Simulation summary

ZrSnO4 (P-3m1)
functional: HSE06@PBE
theoretical minimum direct band gap: 3.726 eV

TaVCN (R3m)
functional: GGA-PBEsol
DOS within ~0.2 eV of E_F: 0.420 states/eV per atom
⟨v_F⟩: 4.703 10⁵ m/s

CsBiNb2O7 (P4/mmm)
functional: r²SCAN
hole eff. mass (directional harmonic avg.): 1.071 m₀

Zr2S3Se (P-3m1)
functional: MACE-MPA-0+D3(BJ) (machine-learned potential)
ΔH_f: -1.6 eV/atom

C40 NbSi2
functional: GGA-PBE
elastic tensor component C33: 441.1 GPa
elastic tensor component C44: 133.1 GPa
Poisson's ratio (Voigt–Reuss–Hill average): 0.182
v_L (polycrystal): 8.059 km s⁻¹
polycrystalline shear wave velocity: 5.024 km s⁻¹
elastic-constant Debye temperature T_D: 672.2 K
experimental value: C33 468 GPa (single crystal, resonant ultrasound spectroscopy), C44 145.3 GPa (single crystal, resonant ultrasound spectroscopy), Poisson's ratio 0.183 (single crystal, resonant ultrasound spectroscopy), Debye temperature 608 K (calorimetric, low-temperature specific heat)

Zr2HfS6 (I4/mmm), at 6 GPa
functional: vdW-DF-cx
DOS within ~0.2 eV of E_F: 0.190 states/eV per atom

Ni3Pd (P-6m2)
functional: EAM (force field)
compression modulus: 141 GPa

MgAg (Cmcm)
functional: PW91
DOS within ~0.2 eV of E_F: 0.304 states/eV per atom
⟨v_F⟩: 11.54 10⁵ m/s

YAlO3 (R-3c)
functional: HSE06@PBE
theoretical band gap: 7.0 eV

SnGe9Si6 (P3m1), +1% uniaxial strain along [0001], other dimensions held
functional: GFN1-xTB (tight binding)
strain-induced change in total energy: 1.034 meV/atom
uniaxial tensile stress (negative in compression): 1.367 GPa

Cs2AuInI6 (Pmn21)
functional: HSE06@PBE
theoretical band gap: 1.0 eV

PbSi5C5Sn (P3)
functional: GGA-PBE
hole eff. mass (directional harmonic avg.): 0.452 m₀